DFT results

BEEF-vdW predicts that Li2SiO3 [Cmc21] has an average volume per atom of 10.1 Å3/atom. Experiment gives it a volume of 9.83 Å³/atom (298 K, diffraction). MS2 predicts that β-sodium ferrite has a unit-cell parameter a of 5.667 angstrom, a lattice parameter b of 7.037 angstrom and a c-axis length of 5.384 angstrom. Experimentally, it has a = 5.672, b = 7.136, c = 5.377 Å (diffraction, on the paper's own axes). HSEsol predicts that monoclinic NaSbS2 [C2/c] has an average volume per atom of 23.5 Å3/atom. In the lab, NaSbS2 (P-1) shows a volume of 23.95 Å³/atom (diffraction). r2SCAN0 predicts that CeNiC<sub>2</sub> [Amm2] has a formation enthalpy of -0.37 eV per atom.